Q: What does PBEsol give for trigonal Ag₆Al₅GaO₁₂ in P3̄1m?
A: The E_f is -1.94 eV per atom.

Task: estimate the PBE result for GaAlAsSb in P3m1.
Answer: E_f -0.27 eV per atom

Task: estimate the mBJ result for tetragonal ordered In₀.₂₅Ga₀.₂₅Al₀.₅N in I4̄2m (shear strain of +6.75% between the [100] and [001] directions).
Answer: calculated lowest direct bandgap 2.645 eV

Task: estimate the PBE result for rhombohedral NiSnO₃ (nickel stannate) in R3̄.
Answer: magnetization M 0.40 μB per atom

Task: estimate the r2SCAN result for NiWMo2 in Cmm2 (+0.8% uniaxial strain along [100]).
Answer: electronic DOS in a window of about ±0.2 eV centered on the Fermi energy 0.739 states/eV per atom and mean magnitude of the group velocity on the Fermi surface 4.753 10⁵ m/s

Q: What does PBE give for Ni5Ge3 in C2/c (-2% biaxial strain in the (100) plane)?
A: The volume is 12.4 A^3/atom.

As measured, CuAlO2 (R-3m) has a volume of 10.04 Å³/atom (diffraction).
Q: What does SevenNet-l3i5 (machine-learned potential) give for rhombohedral CuAlO₂ (cuprous aluminate) in R3m?
A: The volume is 11.7 A^3/atom.

Q: What does PET-MAD-S 1.6 (machine-learned potential) give for trigonal GaAlBAs₃ in P3m1?
A: The volume is 19.8 A^3/atom.

Q: What does PBE+U give for monoclinic Ni₂As₂VO₈ in P2₁/c?
A: The E_f is -1.68 eV per atom.

Task: estimate the PBEsol result for trigonal ordered Ge₀.₆₂₅Si₀.₃₇₅ in P3m1 (-2.4% [0001] uniaxial strain).
Answer: strain energy 6.649 meV/atom and uniaxial stress (+ tensile, − compressive) -3.899 GPa

When ZrSi (Cmcm) is measured, the volume is 17.49 Å³/atom (diffraction).
Q: What does MACE-MPA-0 (machine-learned potential) give for orthorhombic ZrSi (zirconium monosilicide) in Cmmm?
A: The volume is 18.2 A^3/atom.

Task: estimate the SCAN result for simple cubic tin.
Answer: mean magnitude of the group velocity on the Fermi surface 13.77 10⁵ m/s

Task: estimate the optB86b-vdW result for trigonal ZrTi₂N₃ in P3̄m1 (P3m1 ordering, 33% unlike pairs).
Answer: electronic DOS in a window of about ±0.4 eV centered on the Fermi energy 0.376 states/eV per atom

Task: estimate the MACE-MPA-0 (machine-learned potential) result for monoclinic ordered Mg₀.₅Zn₀.₅O in C2/m (-3.6% [100] uniaxial strain).
Answer: strain energy 10.19 meV/atom and uniaxial stress (+ tensile, − compressive) -8.993 GPa

When SnO2 (cassiterite, P42/mnm) is measured, the density is 6.99 g/cm³ (gem-quality mineral).
Task: estimate the PBE result for trigonal SnO₂ (tin dioxide) in P3₂21.
Answer: density 4.519 g/cm^3, mean nearest-neighbor separation 1.968 Å, cell length a 5.482 Å, unit cell dimension c 6.383 Å and mean distance between the tin site and the 4 closest atoms 1.972 Å

When InN (F-43m) is measured, the highest zone-centre phonon is 457 cm⁻¹ (film, Raman scattering).
Q: What does PET-MAD-S 1.6 (machine-learned potential) give for cubic indium nitride (remark: without LO-TO splitting)?
A: The highest-frequency Γ mode without LO–TO splitting is 458 cm^-1.